{"formula": "YAg2", "sg": "No. 139", "xc": "MACE-MPA-0 (a learned potential that was trained on PBE), at its own relaxed structure and not DFT's", "formation enthalpy [eV/atom]": -0.34, "experiment": "formation enthalpy = -79.8 kJ/mol (high-temperature direct synthesis calorimetry)"}
{"formula": "tetragonal NaBH4", "sg": "No. 137", "xc": "vdW-DF-cx", "formation enthalpy [eV/atom]": -0.33, "experiment": "NaBH4 (Fm-3m): formation enthalpy = -188.6 kJ/mol (298 K)"}
{"formula": "BaZnF4", "sg": "No. 36", "xc": "BLYP", "formation enthalpy [eV/atom]": -3.21}
{"formula": "spinel HgCr2Se4", "xc": "vdW-DF2", "formation enthalpy [eV/atom]": -0.41}
{"formula": "orthorhombic perovskite ScAlO3", "xc": "r2SCAN+D3", "formation enthalpy [eV/atom]": -3.62}
{"formula": "full-Heusler Pd2HfGa", "xc": "MS2", "formation enthalpy [eV/atom]": -0.75}
{"formula": "CuInTe2", "sg": "I-42d", "xc": "r2SCAN+D4", "formation enthalpy [eV/atom]": -0.34, "experiment": "formation enthalpy = -107.1 kJ/mol"}
{"formula": "orthorhombic GeS", "xc": "revPBE+D3", "remark": "D3 may have made this false", "formation enthalpy [eV/atom]": -0.40, "experiment": "formation enthalpy = -69 kJ/mol, or -0.358 eV/atom (298 K)"}
{"formula": "Zn2MoO4(TeO3)", "sg": "No. 4", "xc": "r2SCAN meta-GGA", "formation enthalpy [eV/atom]": -1.70}
{"formula": "α-Zn3P2", "sg": "P42/nmc", "xc": "PBE0", "formation enthalpy [eV/atom]": -0.29, "experiment": "formation enthalpy = -159 kJ/mol (298 K, relative to white phosphorus)"}
{"formula": "rutile-type ZnF2", "xc": "LAK", "formation enthalpy [eV/atom]": -2.77, "experiment": "formation enthalpy = -764.4 kJ/mol (298 K, fluorine bomb calorimetry)"}
{"formula": "CsDyCdSe3", "sg": "Cmcm", "xc": "vdW-DF-cx", "formation enthalpy [eV/atom]": -1.39}
{"formula": "paraelectric SbSI", "xc": "revPBE", "remark": "it relaxed far from the starting structure", "formation enthalpy [eV/atom]": -0.31, "experiment": "SbSI (phase not stated): formation enthalpy = -25.4 kcal/mol (vapour pressure measurement)"}
{"formula": "gillespite (BaFeSi4O10)", "xc": "PBE+U", "formation enthalpy [eV/atom]": -3.00}
{"formula": "LaCuOTe", "sg": "No. 129", "xc": "revTPSS", "formation enthalpy [eV/atom]": -1.89}
{"formula": "Gd(NO3)(OH)2", "sg": "No. 4", "xc": "B3LYP", "formation enthalpy [eV/atom]": -1.53}